Calculated properties

[MACE-MPA-0 (machine-learned potential)] rhombohedral CoO [R3m], biaxial ε_∥ = -1%, (0001) plane: volume = 12.2 Å³ per atom [observed: unstrained CoO (Fm-3m): volume = 9.68 Å³/atom (diffraction)]
[DFT-PBE] trigonal TiMoCN [P3m1], +1% uniaxial deformation along [0001]: mean transverse strain = -0.374 %